Computed values

DFT (PBEsol) predicts that TaMoW2 (P4/mmm) has an elastic constant C33 of 486.3 GPa, an elastic constant C44 of 114.2 GPa, a Drude plasma energy (mean over directions) of 6.985 eV, a Drude plasma energy (in the basal plane) of 6.935 eV, a Drude plasma energy (along c) of 7.084 eV and a resistivity times mean free path, ρλ (mean over directions) of 9.917 10⁻¹⁶ Ω m².

DFT (PBEsol) predicts that hexagonal niobium diboride has an elastic constant C33 of 450.2 GPa, an elastic constant C44 of 232.8 GPa, a highest zone-centre vibration of the computed cell of 795.0 cm⁻¹, a Poisson's ratio (Hill average) of 0.217, a longitudinal speed of sound in a polycrystal of 9.164 km/s and a transverse speed of sound in a polycrystal of 5.511 km/s.

DFT (PBEsol) gives rutile GeO2 (P42/mnm) (-3.6% biaxial strain in the (001) plane) an elastic constant C33 of 516.5 GPa, an elastic constant C44 of 165.8 GPa, an energy relative to the unstrained cell of 31.07 meV/atom, a mean in-plane stress, positive in tension of -15.46 GPa and a Poisson's ratio (Hill average) of 0.294. Experiment gives unstrained GeO2 (P42/mnm) a C33 of 599.4 GPa (single crystal, ultrasonics) and a C44 of 161.5 GPa (single crystal, ultrasonics). Experiment gives unstrained GeO2 (rutile, P42/mnm) a Poisson's ratio of 0.256 (293 K, Hill average of single-crystal elastic constants, ultrasonic pulse).

DFT (PBEsol) gives silicon(IV) sulfide (P3_221) an elastic constant C33 of 111.8 GPa, an elastic constant C44 of 26.46 GPa, a Poisson's ratio (Hill average) of 0.287, a longitudinal speed of sound in a polycrystal of 4.873 km/s, a transverse speed of sound in a polycrystal of 2.663 km/s and an elastic Debye temperature of 320.4 K.

r2SCAN meta-GGA predicts that Ta2HfC3 (I4/mmm) has an elastic constant C33 of 674.9 GPa, an elastic constant C44 of 200.3 GPa, a Drude plasma energy (mean over directions) of 6.908 eV, a Drude plasma energy (in the basal plane) of 6.761 eV, a Drude plasma energy (along c) of 7.192 eV and a resistivity times mean free path, ρλ (mean over directions) of 9.229 10⁻¹⁶ Ω m².

DFT (PBEsol) gives HfMoVC2 (R3m) an elastic constant C33 of 454.2 GPa, an elastic constant C44 of 118.9 GPa, a Drude plasma energy (mean over directions) of 3.854 eV, a Drude plasma energy (in the basal plane) of 3.922 eV, a Drude plasma energy (along c) of 3.713 eV and a resistivity times mean free path, ρλ (mean over directions) of 16.86 10⁻¹⁶ Ω m².

r2SCAN meta-GGA gives ZrTaAl2 (P4/mmm) an elastic constant C33 of 192.9 GPa, an elastic constant C44 of 118.0 GPa, a Drude plasma energy (mean over directions) of 5.337 eV, a Drude plasma energy (in the basal plane) of 5.364 eV, a Drude plasma energy (along c) of 5.284 eV and a resistivity times mean free path, ρλ (mean over directions) of 11.81 10⁻¹⁶ Ω m².

DFT (PBE) predicts that WC-type tantalum mononitride has an elastic constant C33 of 807.5 GPa, an elastic constant C44 of 234.1 GPa, a Poisson's ratio (Hill average) of 0.214, a longitudinal speed of sound in a polycrystal of 6.677 km/s, a transverse speed of sound in a polycrystal of 4.027 km/s and an elastic Debye temperature of 597.2 K.